DFT results

tetragonal RbAgC$_{2}$ (No. 123)
functional: DFT-PBEsol
volume: 26.1 Å³ per atom

InAu2Sb (Pm), -0.75% uniaxial strain along [010]
functional: vdW-DF3-opt1
density of states within about 0.2 eV of the Fermi level: 0.401 states/eV per atom
mean Fermi velocity: 8.924 10⁵ m/s

orthorhombic Al$_{3}$In$_{2}$As$_{5}$ (No. 44)
functional: hybrid DFT (HSE06)
remark: without LO-TO splitting
highest zone-center phonon frequency: 358 cm⁻¹

trigonal CaCd$_{2}$Sb$_{2}$ (No. 164), P = 8 GPa
functional: vdW-DF-cx
volume: 24.8 Å³ per atom
measured: CaCd2Sb2 (P-3m1) at ambient pressure: volume = 28.44 Å³/atom (diffraction)

HgCdSSe (R3m)
functional: PET-MAD-S 1.6 (machine-learned potential)
elastic constant C44: 12.30 GPa
Poisson's ratio (Hill average): 0.371
longitudinal speed of sound in a polycrystal: 3.306 km/s
transverse speed of sound in a polycrystal: 1.497 km/s
elastic Debye temperature: 166.5 K

monoclinic TaPt$_{5}$ (No. 10)
functional: DFT (r2SCAN)
volume: 15.5 Å³ per atom

cubic Cs$_{2}$NaFeCl$_{6}$
functional: PBEsol+U
net magnetic moment: 0.50 μB per atom

cubic Cu$_{6}$BSn$_{2}$ (No. 225)
functional: AM05
formation energy: 0.16 eV per atom

monoclinic In$_{4}$AlGaN$_{6}$ (No. 6)
functional: SevenNet-0 (machine-learned potential)
shear modulus (Hill average): 61.34 GPa
Young's modulus (Hill average): 159.8 GPa
highest zone-centre vibration of the computed cell: 627.3 cm⁻¹
energy of mixing from In2GaN3 and In2AlN3 in the Pm structure: 0.592 meV/atom
Poisson's ratio (Hill average): 0.303
Vickers hardness (empirical estimate): 9.263 GPa

rhombohedral Hf$_{3}$Ge$_{3}$N$_{8}$ (No. 166), biaxially strained by -3% in the (11$\bar{2}$0) plane
functional: DFT-PBEsol
lowest optical phonon at the zone centre (negative if imaginary): 71.39 cm⁻¹
mean electronic relative permittivity: 8.546
long-wavelength refractive index (mean over directions): 2.923

PbCd2ZnSe4 (Pm), -2.4% biaxial strain in the (001) plane
functional: DFT-PBEsol
calculated band gap: 0.92 eV

rhombohedral La$_{2}$RuAlO$_{6}$ (No. 148)
functional: DFT-PBEsol
volume: 11.5 Å³ per atom

tetragonal BaAuZnGe$_{2}$ (No. 107)
functional: DFT (r2SCAN)
density: 8.047 g/cm³
mean distance to the nearest neighbour: 2.811 Å
lattice constant a: 4.587 Å
lattice constant c: 10.69 Å
mean distance from the Zn site to its 5 nearest neighbours: 2.673 Å

rhombohedral Cu$_{2}$MoBr$_{6}$ (No. 148)
functional: PBEsol+SOC
density of states within about 0.2 eV of the Fermi level: 0.495 states/eV per atom
largest spin moment on one atom: 1.794 μB
largest orbital moment on one atom, in size: 0.061 μB

tetragonal CsMg$_{4}$Sb$_{3}$ (No. 123), P = 2 GPa
functional: rSCAN
volume: 30.1 Å³ per atom

tetragonal MgZn$_{4}$Se$_{5}$ (No. 82)
functional: PBEsol+D3(BJ)
remark: doubtful: it includes the strain energy of another functional's geometry
formation energy: -0.70 eV per atom